First-principles data

crystal, symmetry, system, lab value, theory, mean atomic volume [Å³/atom]
ordered Ta1.5Nb0.5O5, "Amm2, orthorhombic", -3.6% equibiaxial strain in (001), -, PET-OMAD-S+D3(BJ) (machine-learned potential), 16
Sn2YKO6, "Amm2, orthorhombic", -, -, DFT (LDA), 13
hexagonal Gd2O3, -, -, "Gd2O3 (Ia-3): volume 15.80 Å³/atom (293 K, diffraction)", DFT-PBEsol, 14
CuInTe2, I-42d, -, volume 29.33 Å³/atom (diffraction), PBE+D3, 31
Zn2Cd5S7, "R3m, rhombohedral", -, -, DFT (LDA), 23
BiP6, C2/m, -, -, WC, 19
Mo5TaN6, "C2/m, monoclinic", +2% equibiaxial strain in (001), -, MACE-MPA-0 (machine-learned potential), 10
SnGe2Si3N8, "Pm, monoclinic", -, -, MACE-MPA-0 (machine-learned potential), 12
W, Im-3m, +1.5% biaxial strain in the (110) plane, unstrained W (Im-3m): volume 15.85 Å³/atom (diffraction), EAM (force field), 16
Zn3SSeTe, P3m1, -3% biaxial strain in the (11-20) plane, -, SevenNet-l3i5 (machine-learned potential), 24
ordered Zn0.5Cd0.5Te, "P-4m2, tetragonal", -, -, r²SCAN+D3(BJ), 31
Heusler Ru2AlTi, -, -, -, DFT (LDA), 13